At the DFT (r2SCAN) level, Ge2HgS2Te [P-3m1] (at p = 1.5 GPa) shows a lattice parameter along the a axis of 3.979 Å, a unit cell dimension c of 9.553 Å, a density ρ of 6.815 g/cm^3, a mean nearest-neighbor separation of 2.743 Å, a shortest S–neighbor distance in the first coordination shell of 2.688 Å and a largest S–ligand distance in the first coordination shell of 2.792 Å.

According to DFT (r2SCAN), CuHg2AlSe4 [Cm] has a lattice parameter along the a axis of 15.44 Å, a unit-cell parameter b of 4.111 Å, a unit cell dimension c of 7.145 Å, a density ρ of 6.601 g/cm^3, a mean nearest-neighbor separation of 2.458 Å and an interaxial angle β in the conventional cell of 116.3 °.

According to DFT (r2SCAN), Li14MnCuO9 [P3] (under biaxial strain of +3% in the (0001) plane) has a lattice parameter along the a axis of 5.920 Å, a unit cell dimension c of 7.764 Å, a density ρ of 2.534 g/cm^3, a mean nearest-neighbor separation of 1.921 Å, a largest Li–ligand distance in the first coordination shell of 2.535 Å and a strain perpendicular to the (0001) plane of -2.181 %.

According to DFT (r2SCAN), Bi2Ir2O7 [Fd-3m] (+0.8% uniaxial strain along [111]) has a lattice parameter along the a axis of 10.37 Å, a density ρ of 10.89 g/cm^3, a mean nearest-neighbor separation of 2.080 Å, a shortest Ir–neighbor distance in the first coordination shell of 2.015 Å, a largest Ir–ligand distance in the first coordination shell of 2.027 Å and an average transverse strain of -0.245 %. As measured, unstrained Bi2Ir2O7 (pyrochlore, Fd-3m) has a = 10.331 Å (powder, X-ray diffraction).

At the r²SCAN+D3(BJ) level, ScCuP2Se6 [P-31c] shows a lattice parameter along the a axis of 6.334 Å, a unit cell dimension c of 13.26 Å, a density ρ of 4.643 g/cm^3 and a mean nearest-neighbor separation of 2.292 Å.

According to DFT (r2SCAN), PtNi3Ge2 [P4mm] has a lattice parameter along the a axis of 3.573 Å, a unit cell dimension c of 6.082 Å, a density ρ of 11.04 g/cm^3 and a mean nearest-neighbor separation of 2.351 Å.

According to DFT (r2SCAN), CrIr2 [Cmcm] has a lattice parameter along the a axis of 2.693 Å, a unit-cell parameter b of 13.91 Å, a unit cell dimension c of 4.251 Å, a density ρ of 18.20 g/cm^3 and a mean nearest-neighbor separation of 2.628 Å.

At the HSE06+D3 level, Zr3PtS6Se2 [P3m1] (-1.5% biaxial strain in the (0001) plane) shows a lattice parameter along the a axis of 3.603 Å, a unit cell dimension c of 24.19 Å, a density ρ of 5.002 g/cm^3, a mean nearest-neighbor separation of 2.521 Å, a shortest Se–neighbor distance in the first coordination shell of 2.465 Å and a largest Se–ligand distance in the first coordination shell of 2.659 Å.

At the r²SCAN+rVV10 level, HfZr2Se3Te3 [P3m1] shows a lattice parameter along the a axis of 3.860 Å, a unit cell dimension c of 19.63 Å, a density ρ of 6.430 g/cm^3 and a mean nearest-neighbor separation of 2.779 Å.

At the hybrid DFT (HSE06) level, MgCdS2 [P-4m2] shows a lattice parameter along the a axis of 4.091 Å, a unit cell dimension c of 11.49 Å, a density ρ of 3.469 g/cm^3 and a mean nearest-neighbor separation of 2.488 Å.

At the DFT-PBEsol level, InAl5Sb6 [Pm] (under biaxial strain of +1% in the (001) plane) shows a lattice parameter along the a axis of 7.698 Å, a unit-cell parameter b of 4.450 Å, a unit cell dimension c of 10.71 Å, a density ρ of 4.437 g/cm^3, a mean nearest-neighbor separation of 2.683 Å and a shortest Sb–neighbor distance in the first coordination shell of 2.661 Å.

At the hybrid DFT (HSE06) level, Zn2SnGeN4 [Pmn21] (under biaxial strain of +0.75% in the (010) plane) shows a lattice parameter along the a axis of 6.532 Å, a unit-cell parameter b of 5.689 Å, a unit cell dimension c of 5.373 Å, a density ρ of 6.289 g/cm^3, a mean nearest-neighbor separation of 1.934 Å and a shortest Zn–neighbor distance in the first coordination shell of 2.040 Å.

At the DFT (r2SCAN) level, SrPd4O8 [R-3m] (under biaxial strain of +1.5% in the (0001) plane) shows a lattice parameter along the a axis of 6.294 Å, a unit cell dimension c of 17.39 Å, a density ρ of 5.354 g/cm^3, a mean nearest-neighbor separation of 2.090 Å, a shortest Pd–neighbor distance in the first coordination shell of 2.037 Å and a largest Pd–ligand distance in the first coordination shell of 2.148 Å.

At the DFT (r2SCAN) level, NaBiTi2O6 [R3] (+2.4% biaxial strain in the (0001) plane) shows a lattice parameter along the a axis of 5.596 Å, a unit cell dimension c of 13.46 Å, a density ρ of 5.784 g/cm^3, a mean nearest-neighbor separation of 1.988 Å, a shortest Bi–neighbor distance in the first coordination shell of 2.289 Å and a largest Bi–ligand distance in the first coordination shell of 2.517 Å. In experiments on unstrained Na0.5Bi0.5TiO3 (alloy, rhombohedral perovskite, R3c), the density is 6.01 g/cm³ (ceramic, X-ray density, powder XRD Rietveld).

According to HSE06+D3, C16H11BrO [P21/c] has a lattice parameter along the a axis of 9.144 Å, a unit-cell parameter b of 8.182 Å, a unit cell dimension c of 17.60 Å, a density ρ of 1.616 g/cm^3, a mean nearest-neighbor separation of 1.176 Å and an interaxial angle β in the conventional cell of 110.9 °.

According to DFT (r2SCAN), D019 V3Sn [P63/mmc] (under biaxial strain of -0.5% in the (0001) plane) has a lattice parameter along the a axis of 5.591 Å, a unit cell dimension c of 4.522 Å, a density ρ of 7.367 g/cm^3, a mean nearest-neighbor separation of 2.591 Å, a shortest Sn–neighbor distance in the first coordination shell of 2.800 Å and a largest Sn–ligand distance in the first coordination shell of 2.872 Å. In experiments on unstrained V3Sn (P63/mmc), a = 5.694, c = 4.555 Å (diffraction).

At the DFT (r2SCAN) level, Cd3MgS2Se2 [Cmmm] (uniaxial strain ε = +0.5% along [010]) shows a lattice parameter along the a axis of 7.837 Å, a unit-cell parameter b of 11.08 Å, a unit cell dimension c of 3.906 Å, a density ρ of 5.714 g/cm^3, a mean nearest-neighbor separation of 2.740 Å and a shortest Mg–neighbor distance in the first coordination shell of 2.697 Å.

According to DFT-PBEsol, CdSnSTe [Cm] has a lattice parameter along the a axis of 14.20 Å, a unit-cell parameter b of 8.303 Å, a unit cell dimension c of 8.249 Å, a density ρ of 6.476 g/cm^3, a mean nearest-neighbor separation of 2.821 Å and an interaxial angle β in the conventional cell of 124.5 °.

According to DFT (r2SCAN), Ba2PbZr3O9 [C2] (under biaxial strain of +2.4% in the (100) plane) has a lattice parameter along the a axis of 10.11 Å, a unit-cell parameter b of 6.110 Å, a unit cell dimension c of 7.438 Å, a density ρ of 6.505 g/cm^3, a mean nearest-neighbor separation of 2.198 Å and a shortest Zr–neighbor distance in the first coordination shell of 2.050 Å.

According to r²SCAN+rVV10, HfNbSe2Te2 [C2/m] (+0.5% biaxial strain in the (100) plane) has a lattice parameter along the a axis of 14.61 Å, a unit-cell parameter b of 3.707 Å, a unit cell dimension c of 6.488 Å, a density ρ of 7.143 g/cm^3, a mean nearest-neighbor separation of 2.698 Å and a shortest Nb–neighbor distance in the first coordination shell of 2.635 Å.

At the DFT (r2SCAN) level, Li2CuSbS4 [Pc] (under biaxial strain of +1% in the (001) plane) shows a lattice parameter along the a axis of 6.437 Å, a unit-cell parameter b of 6.759 Å, a unit cell dimension c of 10.09 Å, a density ρ of 3.205 g/cm^3, a mean nearest-neighbor separation of 2.343 Å and a shortest S–neighbor distance in the first coordination shell of 2.288 Å.

According to DFT (r2SCAN), Rh5Cu2 [Immm] has a lattice parameter along the a axis of 2.685 Å, a unit-cell parameter b of 3.726 Å, a unit cell dimension c of 18.46 Å, a density ρ of 11.54 g/cm^3, a mean nearest-neighbor separation of 2.627 Å and a shortest Rh–neighbor distance in the first coordination shell of 2.622 Å.

At the hybrid DFT (HSE06) level, PbGe3Te4 [R3m] shows a lattice parameter along the a axis of 8.579 Å, a unit cell dimension c of 11.43 Å, a density ρ of 6.395 g/cm^3 and a mean nearest-neighbor separation of 2.849 Å.

According to DFT (r2SCAN), Ag4Zn2TiGeSe8 [C2] has a lattice parameter along the a axis of 8.472 Å, a unit-cell parameter b of 11.10 Å, a unit cell dimension c of 8.480 Å, a density ρ of 5.476 g/cm^3, a mean nearest-neighbor separation of 2.462 Å and an interaxial angle β in the conventional cell of 90.06 °.

At the DFT (r2SCAN) level, TaRhNi4 [F-43m] (+2% biaxial strain in the (111) plane) shows a lattice parameter along the a axis of 6.641 Å, a density ρ of 11.77 g/cm^3, a mean nearest-neighbor separation of 2.446 Å, a shortest Ta–neighbor distance in the first coordination shell of 2.723 Å, a largest Ta–ligand distance in the first coordination shell of 2.905 Å and a strain perpendicular to the (111) plane of -1.604 %.

According to DFT (r2SCAN), brownmillerite barium indate has a lattice parameter along the a axis of 16.71 Å, a unit-cell parameter b of 6.145 Å, a unit cell dimension c of 5.989 Å, a density ρ of 6.311 g/cm^3, a mean nearest-neighbor separation of 2.218 Å and a shortest O–neighbor distance in the first coordination shell of 2.046 Å. Experiment gives Ba2In2O5 (Ima2) a = 16.754, b = 6.105, c = 5.973 Å (diffraction, on the paper's own axes).

At the DFT-PBEsol level, CeZnIn [P63/mmc] (+2.25% biaxial strain in the (11-20) plane) shows a lattice parameter along the a axis of 4.830 Å, a unit cell dimension c of 7.004 Å, a density ρ of 7.655 g/cm^3, a mean nearest-neighbor separation of 2.907 Å, a shortest Ce–neighbor distance in the first coordination shell of 3.246 Å and a largest Ce–ligand distance in the first coordination shell of 3.502 Å.

According to DFT (r2SCAN), InSnBi [Pnma] has a lattice parameter along the a axis of 9.687 Å, a unit-cell parameter b of 3.273 Å, a unit cell dimension c of 11.14 Å, a density ρ of 8.323 g/cm^3, a mean nearest-neighbor separation of 3.185 Å and a shortest Bi–neighbor distance in the first coordination shell of 3.141 Å.

According to HSE06+D3, C12H10N2Te2 [P1] has a lattice parameter along the a axis of 5.335 Å, a unit-cell parameter b of 7.156 Å, a unit cell dimension c of 8.908 Å, a density ρ of 2.296 g/cm^3 and a mean nearest-neighbor separation of 1.249 Å.

At the DFT (r2SCAN) level, WV3O8 [Cmmm] (under biaxial strain of +2% in the (001) plane) shows a lattice parameter along the a axis of 6.604 Å, a unit-cell parameter b of 6.698 Å, a unit cell dimension c of 5.762 Å, a density ρ of 6.055 g/cm^3, a mean nearest-neighbor separation of 1.935 Å and a shortest W–neighbor distance in the first coordination shell of 1.933 Å.

At the hybrid DFT (HSE06) level, SrCaMg4O6 [C2/m] shows a lattice parameter along the a axis of 5.263 Å, a unit-cell parameter b of 10.50 Å, a unit cell dimension c of 5.263 Å, a density ρ of 3.760 g/cm^3, a mean nearest-neighbor separation of 2.102 Å and an interaxial angle β in the conventional cell of 102.9 °.

According to DFT (r2SCAN), Co2Al3 [P-3m1] (under biaxial strain of -1% in the (11-20) plane) has a lattice parameter along the a axis of 3.965 Å, a unit cell dimension c of 4.786 Å, a density ρ of 5.027 g/cm^3, a mean nearest-neighbor separation of 2.380 Å, a shortest Co–neighbor distance in the first coordination shell of 2.380 Å and a largest Co–ligand distance in the first coordination shell of 2.683 Å.